Task: estimate the SevenNet-0 (machine-learned potential) result for BaSrHf2O6 (space group Cmmm, orthorhombic).
Answer: average volume per atom 14 Å^3/atom

Q: What does rev-vdW-DF2 give for HfZr2S6 (space group P-3m1) (-3% biaxial strain in the (0001) plane)?
A: The average volume per atom is 19 Å^3/atom.

Q: What does PBEsol give for Mn2IrCoGe2 (space group P-6m2) (+1% biaxial strain in the (0001) plane)?
A: The average volume per atom is 13 Å^3/atom.

Q: What does LDA give for HfTiV2O8 (space group Imm2)?
A: The average volume per atom is 10 Å^3/atom.

Q: What does LDA give for Cd5ZnTe6 (space group P3m1) (+0.75% biaxial strain in the (11-20) plane)?
A: The average volume per atom is 32 Å^3/atom.

Q: What does PBE give for MoP (space group P63/mmc, hexagonal) (-1.5% uniaxial strain along [1-100])?
A: The average volume per atom is 14 Å^3/atom.
In experiments on unstrained MoP (P-6m2), the volume is 14.35 Å³/atom (diffraction).

Task: estimate the PBE result for In2NP (space group R3m, rhombohedral).
Answer: average volume per atom 21 Å^3/atom

Task: estimate the PET-OMat-S (machine-learned potential) result for FeNi2Pt (space group Pmmm, orthorhombic).
Answer: average volume per atom 12 Å^3/atom

Task: estimate the LDA result for SnGeTe4 (space group Cmc21, orthorhombic).
Answer: average volume per atom 29 Å^3/atom

Q: What does PET-OMat-S (machine-learned potential) give for Sr2MnFeO6 (space group P4/mmm, tetragonal)?
A: The average volume per atom is 12 Å^3/atom.

Q: What does spline MEAM (force field) give for β-Ta (space group P42/mnm, tetragonal) (-1% uniaxial strain along [001])?
A: The average volume per atom is 18 Å^3/atom.
As measured, unstrained Ta (P-421m) has a volume of 18.41 Å³/atom (diffraction).

Q: What does r2SCAN give for Ag2YInSe4 (space group I-4)?
A: The average volume per atom is 29 Å^3/atom.

Task: estimate the PET-OMat-S (machine-learned potential) result for Zn2Sn3O8 (space group C2/m, monoclinic) (at 4.5 GPa).
Answer: average volume per atom 12 Å^3/atom

Q: What does GFN1-xTB (tight binding) give for hexagonal-diamond Ge (space group P63/mmc) (+3.6% biaxial strain in the (0001) plane)?
A: The average volume per atom is 26 Å^3/atom.
Experiment gives unstrained Ge (Fd-3m) a volume of 22.63 Å³/atom (298 K, diffraction).

Task: estimate the PBE result for β-Mn2V2O7.
Answer: average volume per atom 13 Å^3/atom
As measured, Mn2V2O7 (C2/m) has a volume of 12.85 Å³/atom (diffraction).

Q: What does SCAN give for ScInN2 (space group P4/mmm, tetragonal)?
A: The average volume per atom is 12 Å^3/atom.

Q: What does PBE give for CrTiHfN3 (space group P3m1, trigonal) (+1% biaxial strain in the (0001) plane)?
A: The average volume per atom is 10 Å^3/atom.

Q: What does PBE give for SrCuP (space group P63/mmc, hexagonal)?
A: The average volume per atom is 21 Å^3/atom.

Task: estimate the vdW-DF2 result for anatase (TiO2).
Answer: average volume per atom 12 Å^3/atom
Experiment gives it a volume of 11.36 Å³/atom (diffraction).

Q: What does MS2 give for ThRu2Ge2 (space group I4/mmm, tetragonal)?
A: The average volume per atom is 18 Å^3/atom.

Task: estimate the SevenNet-0 (machine-learned potential) result for Cs2LaTa2O8 (space group P4/mmm, tetragonal).
Answer: average volume per atom 18 Å^3/atom

Q: What does EAM (force field) give for WMoAl10 (space group P312, trigonal) (+0.75% uniaxial strain along [1-100])?
A: The average volume per atom is 17 Å^3/atom.

Task: estimate the LDA result for 1T-HfS2 (space group P-3m1, trigonal).
Answer: average volume per atom 21 Å^3/atom

Q: What does SevenNet-l3i5 (machine-learned potential) give for Hf3SnO8 (space group P-43m, cubic)?
A: The average volume per atom is 11 Å^3/atom.

Q: What does PBEsol give for LiZn2 (space group P6/mmm, hexagonal)?
A: The average volume per atom is 14 Å^3/atom.

Task: estimate the PBEsol result for WMo5 (space group P2/m, monoclinic) (-1.5% uniaxial strain along [100]).
Answer: average volume per atom 15 Å^3/atom

Task: estimate the PBEsol result for Cd3Mg3S5Se (space group P3m1, trigonal).
Answer: average volume per atom 24 Å^3/atom

Task: estimate the SevenNet-0 (machine-learned potential) result for Pd3PtGe2Si2 (space group Pm).
Answer: average volume per atom 16 Å^3/atom

Q: What does r2SCAN give for CdHgSe2 (space group P3m1, trigonal)?
A: The average volume per atom is 29 Å^3/atom.

Q: What does PET-OMat-S (machine-learned potential) give for TaNbRu6 (space group P4/mmm, tetragonal) (-0.75% biaxial strain in the (100) plane)?
A: The average volume per atom is 15 Å^3/atom.

Task: estimate the PBE+D3(BJ) result for Hg6Si2O7 (space group C2/m, monoclinic) (+0.8% uniaxial strain along [100]).
Answer: average volume per atom 17 Å^3/atom
Measurements on unstrained Hg6Si2O7 (C2/m) find a volume of 16.74 Å³/atom (diffraction).

Q: What does PBEsol give for ilmenite-type MnGeO3 (space group R-3, rhombohedral) (+1.6% biaxial strain in the (0001) plane)?
A: The average volume per atom is 11 Å^3/atom.
In the lab, unstrained MnGeO3 (Pbca) shows a volume of 12.07 Å³/atom (diffraction).